Calculated properties

Q: What does HSE06 give for AlB₂InP₄ (Pmm2)?
A: The computed widest gap in the density of states around EF is 1.134 eV and the computed gap between the highest occupied and lowest unoccupied levels is 1.134 eV.

Task: estimate the PBEsol result for the neutral zinc vacancy in Y-Ir-Zn compound YIrZn₄ (F4̄3m) (supercell of 24 atoms).
Answer: computed widest gap in the density of states around EF 0.708 eV and computed gap between the highest occupied and lowest unoccupied levels 0.000 eV

Q: What does HSE06 give for a neutral oxygen self-interstitial in Ac₂O₃ (actinium oxide) (P3̄m1) (supercell of 30 atoms)?
A: The computed widest gap in the density of states around EF is 4.938 eV and the computed gap between the highest occupied and lowest unoccupied levels is 4.938 eV.

Q: What does LC-ωPBE give for Se substituting for S (site 2 of 8) in ZrTi2SnS8 (P3m1) (1 in 24)?
A: The computed widest gap in the density of states around EF is 5.522 eV and the computed gap between the highest occupied and lowest unoccupied levels is 5.522 eV.

Q: What does r²SCAN give for an antimony substitutional on arsenic (site 4 of 4) in InGa₆As₇ (indium gallium arsenide) (Imm2) (1 out of 14)?
A: The computed widest gap in the density of states around EF is 0.633 eV and the computed gap between the highest occupied and lowest unoccupied levels is 0.633 eV.

Task: estimate the N12-SX result for neutral antisite phosphorus on the nitrogen sublattice (next to 2 Al and 2 In) in Al₂In₅N₂P₅ (Imm2) (supercell of 28 atoms).
Answer: computed widest gap in the density of states around EF 1.008 eV and computed gap between the highest occupied and lowest unoccupied levels 1.008 eV

Task: estimate the PBEsol result for a carbon substitutional on nitrogen in B₂NP (P4̄m2) (1 out of 16).
Answer: computed widest gap in the density of states around EF 0.947 eV and computed gap between the highest occupied and lowest unoccupied levels 0.000 eV

Q: What does optB88-vdW give for the neutral sulfur vacancy (site 4 of 5) in KCr₃S₅ (potassium chromium sulfide) (C2/m) (supercell of 36 atoms) (remark: not the ground state; doubtful: the moment doesn't fit the electron count, so bands are partly filled on this k-mesh)?
A: The computed widest gap in the density of states around EF is 0.233 eV and the computed gap between the highest occupied and lowest unoccupied levels is 0.000 eV.

Q: What does LDA give for a rubidium substitutional on cesium (site 1 of 2) in Cs₃ReO₄ (cesium rhenium oxide) (I4̄2m) (1 out of 12)?
A: The computed widest gap in the density of states around EF is 1.663 eV and the computed gap between the highest occupied and lowest unoccupied levels is 1.663 eV.

Q: What does HSE06 give for a zirconium substitutional on yttrium (next to 6 N and 2 O) in N₂OTaY (Pmc2₁) (1 out of 8)?
A: The computed widest gap in the density of states around EF is 2.345 eV and the computed gap between the highest occupied and lowest unoccupied levels is 0.000 eV.
As measured, undoped N2OTaY (alloy, Pnma) has a band gap of 2.1 eV (diffuse reflectance).

Task: estimate the HSE12s result for Tl2PdHgCl6 (C2/m).
Answer: computed widest gap in the density of states around EF 2.998 eV and computed gap between the highest occupied and lowest unoccupied levels 2.998 eV

Task: estimate the vdW-DF2 result for a boron substitutional on germanium in chalcopyrite As₂GeZn (1 out of 8).
Answer: computed widest gap in the density of states around EF 0.234 eV and computed gap between the highest occupied and lowest unoccupied levels 0.000 eV
When undoped As2GeZn (I-42d) is measured, the band gap is 1.15 eV.

Task: estimate the PBEsol0 result for a lithium substitutional on magnesium (site 1 of 2) in Mg₂PbMnO₆ (magnesium lead manganese oxide) (R3) (1 out of 8).
Answer: computed widest gap in the density of states around EF 2.312 eV, computed gap between the highest occupied and lowest unoccupied levels 0.000 eV, net μ_spin per cell 11 μ_B and largest atomic spin magnetic moment 2.790 μ_B

Q: What does HSE06+D3(BJ) give for a carbon substitutional on sulfur in GeS₂ (P4₂/nmc) (1 out of 16)?
A: The computed widest gap in the density of states around EF is 1.590 eV, the computed gap between the highest occupied and lowest unoccupied levels is 1.590 eV, the net μ_spin per cell is 2 μ_B and the largest atomic spin magnetic moment is 0.858 μ_B.
In experiments on undoped GeS2 (amorphous), the optical gap is 3.07 eV (298 K, Tauc gap).

Q: What does HSE06 give for AlAs₂B₂P (Imm2)?
A: The computed widest gap in the density of states around EF is 1.297 eV and the computed gap between the highest occupied and lowest unoccupied levels is 1.297 eV.

Task: estimate the HSE06 result for In2S3 (R-3c).
Answer: computed widest gap in the density of states around EF 1.470 eV and computed gap between the highest occupied and lowest unoccupied levels 1.470 eV
When In2S3 (β, I41/amd) is measured, the band gap is 2.0 eV.

Task: estimate the HSEsol result for a nitrogen substitutional on oxygen (next to 3 Ge) in GeO₄Ti (Pmmm) (3.12% N doping).
Answer: computed widest gap in the density of states around EF 3.018 eV, computed gap between the highest occupied and lowest unoccupied levels 3.018 eV, net μ_spin per cell 1 μ_B and largest atomic spin magnetic moment 0.746 μ_B

Task: estimate the r²SCAN result for Al₈As₃P₂Sb₃ (Cm).
Answer: computed widest gap in the density of states around EF 1.139 eV and computed gap between the highest occupied and lowest unoccupied levels 1.139 eV

Task: estimate the RS-DDH result for a germanium substitutional on nitrogen in CsNO₂ (P3₁21) (5.56% Ge doping) (remark: doubtful).
Answer: computed widest gap in the density of states around EF 4.296 eV

Task: estimate the HSE06 result for Cd substituting for In in H2InAsO5 (P-1) (1 in 4) (remark: doubtful).
Answer: computed widest gap in the density of states around EF 2.315 eV

Task: estimate the HSE06 result for CsRbTe (cesium rubidium telluride) (F4̄3m).
Answer: computed widest gap in the density of states around EF 2.575 eV and computed gap between the highest occupied and lowest unoccupied levels 2.575 eV

Task: estimate the SCAN+rVV10 result for Cd₇HgS₆Se₂ (P3m1).
Answer: computed widest gap in the density of states around EF 0.517 eV and computed gap between the highest occupied and lowest unoccupied levels 0.517 eV

Q: What does HSE06 give for AlGa₃PSb₃ (Pmm2)?
A: The computed widest gap in the density of states around EF is 0.789 eV and the computed gap between the highest occupied and lowest unoccupied levels is 0.789 eV.

Q: What does MS1 give for Sb substituting for Si in SrCu2SiS4 (I-42m) (1 in 4)?
A: The computed widest gap in the density of states around EF is 0.975 eV and the computed gap between the highest occupied and lowest unoccupied levels is 0.000 eV.
Experimentally, undoped SrCu2SiS4 (trigonal) has a band gap of 3.4 eV.

Task: estimate the PBEsol result for a nitrogen substitutional on oxygen (site 6 of 6) in Pb₂HfTiO₆ (lead hafnium titanium oxide) (P1̄) (1 out of 24) (remark: doubtful: it relaxed to a cell whose proportions differ from the given one's by over 8%).
Answer: computed widest gap in the density of states around EF 1.731 eV and computed gap between the highest occupied and lowest unoccupied levels 0.391 eV

Task: estimate the r²SCANh+SOC result for a mercury substitutional on zinc in Sr₂ZnO₃ (strontium zinc oxide) (Pnma) (1 out of 8).
Answer: computed widest gap in the density of states around EF 3.485 eV and computed gap between the highest occupied and lowest unoccupied levels 3.485 eV

Q: What does r²SCANh give for a zirconium substitutional on scandium in Sc₃VO₆ (scandium vanadium oxide) (R3̄) (16.7% Zr doping)?
A: The computed widest gap in the density of states around EF is 1.925 eV, the computed gap between the highest occupied and lowest unoccupied levels is 0.495 eV, the net μ_spin per cell is 5 μ_B and the largest atomic spin magnetic moment is 2.276 μ_B.

Task: estimate the HSE06 result for Si substituting for C (next to 1 H) in ZnC4H2O4 (C2/c) (1 in 16).
Answer: computed widest gap in the density of states around EF 3.155 eV and computed gap between the highest occupied and lowest unoccupied levels 3.155 eV

Q: What does HSE06 give for In₆Ga₂PtO₈ (indium gallium platinum oxide) (Fm3̄m)?
A: The computed widest gap in the density of states around EF is 1.589 eV and the computed gap between the highest occupied and lowest unoccupied levels is 1.589 eV.

Task: estimate the DD-RSH-CAM result for the neutral zinc vacancy in Cu₂ZnSnO₄ (copper zinc tin oxide) (C2/m) (supercell of 32 atoms) (remark: doubtful).
Answer: computed widest gap in the density of states around EF 0.987 eV

Task: estimate the PBE0 result for a neutral zinc self-interstitial in HgSTe₄Zn₄ (Cm) (supercell of 30 atoms).
Answer: computed widest gap in the density of states around EF 1.497 eV and computed gap between the highest occupied and lowest unoccupied levels 1.497 eV

Task: estimate the r²SCAN+D3(BJ) result for a copper substitutional on germanium in tetragonal GeO₂ (1 out of 8) (remark: doubtful: the moment doesn't fit the electron count, so bands are partly filled on this k-mesh).
Answer: computed widest gap in the density of states around EF 1.894 eV and computed gap between the highest occupied and lowest unoccupied levels 0.000 eV
As measured, undoped GeO2 (rutile, P42/mnm) has a band gap of 4.68 eV (10 K, optical absorption).